DFT results

At the DFT (LDA) level, Sn2GeS2Se4 (space group Cm) (remark: doubtful: the gap is so narrow that the bands may be crossed or inverted) shows a calculated min. direct gap of 0.379 eV.
At the LDA (VWN) level, a 2D slab of WSeTe (space group R3m) (2-layer stack) shows a calculated min. direct gap of 0.838 eV.
At the HSE03 level, a 2D slab of 3R-MoSSe (space group R3m) (2-layer stack) shows a calculated min. direct gap of 1.525 eV.
According to DFT-HSE06, the (110) surface plane of zinc blende mercury selenide (6.5 Å thin film) has a calculated min. direct gap of 1.422 eV. In the lab, bulk HgSe (F-43m) shows a band gap of 0.0 eV (zero-gap material).
According to HSE06@PBE, the (10-10) surface plane of 4H-zinc selenide (space group P6₃mc) (3.4 Å thin film) has a calculated min. direct gap of 3.168 eV. Measurements on bulk ZnSe (F-43m) find a band gap of 2.7 eV (bulk).
According to DFT-HSE06, the (11-20) surface plane of TiSiC₂ (space group P3m1) (4.9 Å thin film) has a calculated min. direct gap of 1.315 eV.
At the DFT-PBEsol level, α-thorium silicate shows a calculated min. direct gap of 5.074 eV.
At the DFT-HSE06 level, a sheet of In2S3 (space group R-3m) (1 layer) shows a calculated min. direct gap of 2.110 eV. Experimentally, bulk In2S3 (β, I41/amd) has a smallest direct gap of 2.03 eV (300 K, optical).
According to HSEsol, a sheet of ZrSnS4 (space group C2/m) (2 layers) has a calculated min. direct gap of 1.568 eV.
According to HSE06@PBE, Zn₄S₃Se (space group Cm) has a calculated min. direct gap of 2.731 eV.
According to PBE+D3(BJ), a sheet of Ga2TeSe (space group P3m1) (3 layers) has a calculated min. direct gap of 0.830 eV. In the lab, GaTe0.5Se0.5 (alloy, monoclinic, C2/m) shows a band gap of 1.8 eV (nanostructure, photoluminescence).
At the PBEsol+D3 level, a 2D slab of MgPb₃I₈ (space group P2/m) (layer number N = 1) shows a calculated min. direct gap of 2.843 eV.
According to GLLB-SC, MgCdHgTe3 (space group Imm2) has a calculated min. direct gap of 1.304 eV.
According to PBE+D3, the (110) surface plane of thortveitite-type magnesium pyroarsenate (space group C2/m) (10.4 Å thin film) has a calculated min. direct gap of 3.220 eV.
According to HSE06@PBE, the (11-20) surface plane of ferroelectric lithium niobate (space group R3c) (7.8 Å thin film) has a calculated min. direct gap of 4.913 eV. Experimentally, bulk LiNbO3 (R3c) has a smallest direct gap of 3.8 eV (single crystal, optical absorption).
According to PBE0@PBE, the (11-20) surface plane of YAlN₂ (space group P3m1) (5.2 Å thin film) has a calculated min. direct gap of 3.116 eV.
At the DFT (LDA) level, a 2D slab of Sc₂SeTe₂ (space group R3m) (layer number N = 1) shows a calculated min. direct gap of 1.007 eV.
According to DFT-r2SCAN, a 2D slab of ScGe₂SbS₅ (space group P3m1) (layer number N = 1) has a calculated min. direct gap of 0.945 eV.
According to GLLB-SC, MgZnSe₂ (space group P6₃mc) has a calculated min. direct gap of 2.795 eV.
According to DFT-PBE, the (110) surface plane of zinc blende cadmium oxide (3.6 Å thin film) has a calculated min. direct gap of 0.982 eV. When bulk CdO (Fm-3m) is measured, the smallest direct gap is 2.2 eV.
According to HSE06@PBE, the (100) surface plane of Ga₂AlAs₃ (space group Imm2) (6.0 Å thin film) has a calculated min. direct gap of 1.368 eV.
According to HSE06@PBE, a (110)-oriented film of mercury telluride (HgTe) (roughly 7 angstroms thick) has a calculated min. direct gap of 1.296 eV.
At the DFT-PBEsol level, the (010) surface of In2Ga3As5 (space group Cm) (8.2 Å film) shows a calculated min. direct gap of 1.049 eV. As measured, Ga0.6In0.4As (alloy, F-43m) has a band gap of 0.9 eV (polycrystal, direct, n-type, extrapolated to 0 K, optical absorption).
At the PBE+D4 level, InGaTe₂ (space group P6₃mc) (remark: doubtful: the gap is so narrow that the bands may be crossed or inverted) shows a calculated min. direct gap of 0.208 eV.